Computed values

WPCl [P6̄m2], under 2 GPa pressure by PBE+D3(BJ) -> atomic volume 16.4 Å³/atom
KCaCO3F [P-6m2] by r2SCAN -> lowest ω_opt(Γ) (< 0 if imaginary) 122.0 cm^-1, one-third of the trace of the high-frequency dielectric tensor 2.331, static refractive index n(0) averaged over directions 1.527, signed birefringence (nε − nω) -0.116
BiInSe3, sheet by r2SCAN -> lowest ω_opt(Γ) (< 0 if imaginary) 28.24 cm^-1
InHF2 [P4/mmm] by r2SCAN -> effective mass of electrons 0.32 m0
InSbSe₃, nanosheet, in the unit cell of BiSbSe₃ by LDA (remark: doubtful) -> electron affinity 5.37 eV
AlAg [P6̄m2] by PBEsol -> unit cell dimension a 2.922 Å, unit-cell edge length c 4.375 Å, density 6.923 g cm⁻³, average nearest-neighbor distance 2.762 Å
Ge2VSbTe5 [P3m1] by LDA -> magnetic moment per atom 0.23 μB/atom
BN [P-6m2] by GFN1-xTB (tight binding) -> atomic volume 9.3 Å³/atom; vs experiment: BN (F-43m): volume 5.91 Å³/atom (diffraction)
CdCa₂Ge [Fmmm] by LDA (VWN) -> computed band-gap energy 0.00 eV
Ca3SiO [Imma] by PET-OMAD-S (machine-learned potential) -> atomic volume 20.2 Å³/atom; vs experiment: Ca3SiO (Pnma): volume 20.98 Å³/atom (diffraction)
AlInN₂ [P3m1] by PBEsol -> unit cell dimension a 3.315 Å, unit-cell edge length c 10.85 Å, density 5.459 g cm⁻³, average nearest-neighbor distance 1.972 Å
Mg₄GeSiO₈ [F4̄3m] by SCAN -> effective mass of electrons 0.38 m0